First-principles data

Task: estimate the OFR2 result for ScRuRh2B (space group P4/mmm).
Answer: formation energy from the elements -0.59 eV/atom

Task: estimate the DD-r2SCANH result for K2TlInCl8 (space group I-4).
Answer: calculated energy gap 5.90 eV

Task: estimate the SevenNet-l3i5 (machine-learned potential) result for Ag2CuTaTe4 (space group P-42m) (at 3 GPa).
Answer: atomic volume 28.4 Å³/atom

Task: estimate the PBEsol result for ordered Ba0.25Ca0.75O (space group P63/mmc).
Answer: Debye characteristic temperature from elastic data 424.4 K

Task: estimate the BEEF-vdW result for KInS3 (space group Cmc21).
Answer: formation energy from the elements -0.55 eV/atom

Q: What does r2SCAN give for Mg2Ge4Te3Se3 (space group Cm)?
A: The formation energy from the elements is -0.41 eV/atom.

Q: What does HSE06 give for L12 Ni3Si (-1% uniaxial deformation along [110])?
A: The wavenumber of the lowest-lying optical phonon at the Brillouin zone centre (negative if imaginary) is 204.8 1/cm.

Task: estimate the MEAM (force field) result for MnFe2Co3 (space group P2/m).
Answer: compression modulus 201 GPa

Q: What does HSE06 give for chalcopyrite BeSiN2 (under biaxial strain of -1.5% in the (100) plane)?
A: The calculated energy gap is 4.76 eV.

Task: estimate the mBEEF result for tetragonal GeP (space group I4mm).
Answer: atomic volume 17.8 Å³/atom
Experiment gives GeP (C2/m) a volume of 20.75 Å³/atom (90 K, diffraction).

Task: estimate the OFR2 result for V3Ta2NbC6 (space group P4mm).
Answer: atomic volume 10.2 Å³/atom

Task: estimate the HSE06 result for GaAlB2As2P2 (space group Pm).
Answer: formation energy from the elements -0.15 eV/atom

Task: estimate the MACE-MPA-0 (machine-learned potential) result for Ir4Sb3AsTe4 (space group Cm).
Answer: formation energy from the elements -0.42 eV/atom

Task: estimate the EAM (force field) result for Ti2PdAl3 (space group R-3m) (remark: doubtful: it relaxed to a cell whose proportions differ from the given one's by over 8%).
Answer: G_H 28.64 GPa, aggregate Young's modulus Y (VRH) 75.48 GPa, elastic modulus C11 106.8 GPa, elastic modulus C12 52.62 GPa, elastic modulus C13 48.96 GPa and elastic modulus C33 106.3 GPa

Task: estimate the PBEsol result for Pd4AgGaP (space group P4/mmm).
Answer: wavenumber of the lowest-lying optical phonon at the Brillouin zone centre (negative if imaginary) 78.11 1/cm

Task: estimate the LDA result for K2AgSbO4 (space group I-4) (+2% biaxial strain in the (001) plane, other dimensions held).
Answer: calculated energy gap 0.61 eV